Computed values

We ran r²SCAN on orthorhombic SnLaGe [Cmcm] and found that its volume is 27.1 Å³ per atom.

We ran r²SCAN+rVV10 on Cs4AtBr3 [Cmmm] and found that its volume is 50.3 Å³ per atom.

We ran r²SCAN on orthorhombic CuRb₃Ge₄ [Pmmn] and found that its volume is 32.0 Å³ per atom.

When monoclinic Sb₃Se₄ [C2/m] is calculated with r²SCAN+rVV10, the volume is 29.0 Å³ per atom.

We ran r²SCAN on tetragonal Cu₃Ni₄Si [I4/mmm] and found that its volume is 10.8 Å³ per atom.

We ran r²SCAN on orthorhombic Zr₇Hf [Immm] and found that its volume is 23.1 Å³ per atom.

We ran r²SCAN+rVV10 on monoclinic C₈H₈Br₂N₂O₃ [Cc] and found that its volume is 10.8 Å³ per atom. Measurements on C8H8Br2N2O3 (Cc) find a volume of 11.42 Å³/atom (173 K, diffraction).

We ran r²SCAN on trigonal CuYSe₂ [P3m1] and found that its volume is 23.1 Å³ per atom.

We ran r²SCAN+rVV10 on monoclinic La₂CaSrTe₄ [P2/m] and found that its volume is 33.9 Å³ per atom.

When YSiBO5 [P31] is calculated with r²SCAN, the volume is 10.5 Å³ per atom.

We ran r²SCAN on hexagonal AuTi₄C₂S [P-6m2] and found that its volume is 13.2 Å³ per atom.

When AuTeBr8 [P-1] is calculated with r²SCAN+rVV10, the volume is 32.5 Å³ per atom. Experimentally, AuTeBr8 (P-1) has a volume of 33.77 Å³/atom (diffraction).

When orthorhombic ZnBaSe₂ [Pnma] is calculated with r²SCAN+rVV10, the volume is 28.9 Å³ per atom.

We ran r²SCAN on cubic Mn₂₄Ti₅ [I-43m] and found that its volume is 14.2 Å³ per atom.

When tetragonal Zn₂Au₄Ni [I4/mmm] is calculated with r²SCAN, the volume is 16.4 Å³ per atom.

We ran r²SCAN on monoclinic Ga₂Pt₄Nb₃ [C2/m] and found that its volume is 15.7 Å³ per atom.

We ran r²SCAN on K3AuGe4 [Pmmn] and found that its volume is 30.4 Å³ per atom. In experiments on it, the volume is 30.13 Å³/atom (diffraction).

We ran r²SCAN on monoclinic Fe₃La₄C₅ [C2/m] and found that its volume is 17.5 Å³ per atom.

We ran r²SCAN on monoclinic Rh₂Y₂Ge [C2/c] and found that its volume is 19.8 Å³ per atom.

We ran r²SCAN on hexagonal close-packed lanthanum metal and found that its volume is 38.0 Å³ per atom. Experimentally, La (Fm-3m) has a volume of 37.13 Å³/atom (diffraction).

We ran r²SCAN+rVV10 on trigonal ThLi₂Sb₂ [P-3m1] and found that its volume is 26.8 Å³ per atom.

When tetragonal UYLi₂F₈ [I-4] is calculated with r²SCAN+U, the volume is 12.8 Å³ per atom.

When Cu5MoCl12 [C2/m] is calculated with r²SCAN+U+rVV10, the volume is 21.2 Å³ per atom.

We ran r²SCAN on Sc6RuAl [I4/mmm] and found that its volume is 21.6 Å³ per atom.